Simulation summary

NbRuCoPt (Pmmm, no. 47) was studied in DFT-LDA, where its D(E) averaged from about 0.2 eV below to about 0.2 eV above E$_{F}$ equals 0.733 states/eV per atom and its mean carrier speed at the Fermi energy equals 3.822 10⁵ m/s. Zr$_{4}$Ta$_{2}$SiC$_{4}$ (C2/m, no. 12) (under 2 GPa) was studied in vdW-DF-cx, where its D(E) averaged from about 0.4 eV below to about 0.4 eV above E$_{F}$ equals 0.335 states/eV per atom. CsMnSb (P4/nmm, no. 129) was studied in SevenNet-l3i5 (machine-learned potential), where its ΔH$_{f}$ equals -0.2 eV/atom. Within DFT-LDA, Mg$_{2}$CoAl (P6$_{3}$/mmc, no. 194) (remark: doubtful: it includes the strain energy of another functional's geometry) is found to have a ΔH$_{f}$ of -0.1 eV/atom. monoclinic iron(III) niobate (P2/c, no. 13) (under biaxial strain of -2% in the (001) plane) was studied in DFT (PBEsol), where its maximum site-projected spin moment equals 3.957 μB, its strain energy E$_{s}$ equals 8.958 meV per atom and its mean in-plane normal stress in the tension-positive convention equals -6.515 GPa. Within TASK, Li$_{3}$WO$_{3}$H$_{3}$ (R3, no. 146) (remark: doubtful) is found to have an electron effective mass m* of 5.27 m_0. CaCrS$_{2}$ (P4/nmm, no. 129) was studied in DFT (r2SCAN), where its magnetic moment per atom equals 1.0 μB per atom. strontium hexafluorogermanate (R-3m, no. 166) was studied in SCAN, where its electron effective mass m* equals 0.60 m_0. Within GW (G0W0@PBE), Pb$_{2}$CdSnTe$_{4}$ (R3m, no. 160) (-1% [0001] uniaxial strain) is found to have a calculated bandgap energy of 0.4 eV. Fe$_{2}$AsI (R3m, no. 160) was studied in DFT (PBEsol), where its ΔH$_{f}$ equals 0.2 eV/atom. Ru$_{3}$Co$_{2}$Al$_{5}$ (R-3m, no. 166) was studied in BEEF-vdW (remark: doubtful: it includes the strain energy of another functional's geometry), where its ΔH$_{f}$ equals -0.6 eV/atom. Nd$_{2}$MnRePb$_{2}$ (P-4m2, no. 115) was studied in PET-OMat-S (machine-learned potential), where its K$_{0}$ equals 68 GPa. Within SCAN+rVV10, ordered Mg$_{0.25}$Cd$_{0.25}$Hg$_{0.5}$Te (Pmm2, no. 25) is found to have an electron effective mass m* of 0.04 m_0. Within r²SCAN+D3(BJ), ordered In$_{0.25}$Ga$_{0.75}$Te (R3m, no. 160) is found to have a V/N of 32 Å³ per atom. chalcopyrite magnesium germanium arsenide (under biaxial strain of +2.4% in the (100) plane) was studied in TASK, where its hole effective mass (harmonic mean over directions) equals 0.264 m_0. Cs3TlF6 (I4/mmm) was studied in DFT (r2SCAN), where its unit-cell edge length a equals 6.867 Å, its cell length c equals 10.34 Å, its theoretical density equals 4.887 g/cm3 and its ⟨d$_{NN}$⟩ equals 2.390 Å. As measured, it has a = 6.79, c = 9.64 Å (diffraction). Within hybrid DFT (HSE06), FeNiCo$_{16}$ (C2/m, no. 12) is found to have a magnetic moment per atom of 1.9 μB per atom. Within SevenNet-0 (machine-learned potential), AgNi$_{3}$Al$_{4}$ (P4/mmm, no. 123) is found to have a V/N of 13 Å³ per atom. Rh (Fm-3m) (-1% biaxial strain in the (110) plane) was studied in SevenNet-0 (machine-learned potential), where its V/N equals 14 Å³ per atom. Experiment gives unstrained Rh (Fm-3m) a volume of 13.75 Å³/atom (diffraction). ordered In$_{0.6}$Ga$_{0.4}$P$_{0.8}$As$_{0.2}$ (I-4m2, no. 119) was studied in DFT (PBEsol), where its ΔH$_{f}$ equals -0.2 eV/atom. LiGaMn$_{2}$O$_{6}$ (R3, no. 146) (AFM stacking of FM (0001) layers) was studied in SCAN, where its maximum site-projected spin moment equals 2.649 μB. MgZn$_{2}$SSe$_{2}$ (Imm2, no. 44) was studied in hybrid DFT (HSE06), where its calculated bandgap energy equals 2.8 eV. Within MACE-MPA-0 (machine-learned potential), CoGa$_{2}$Al$_{6}$ (P-62m, no. 189) is found to have a lowest optical phonon frequency at Γ (imaginary shown as negative) of 97.20 cm-1. V6RhGa (Pm-3) (-2.25% biaxial strain in the (110) plane) was studied in DFT (r2SCAN), where its theoretical density equals 7.589 g/cm3, its ⟨d$_{NN}$⟩ equals 2.403 Å, its d$_{min}$(Ga–first shell) equals 2.617 Å, its first-shell Ga bond distance (max.) equals 2.686 Å and its strain perpendicular to the (110) plane equals 2.100 %.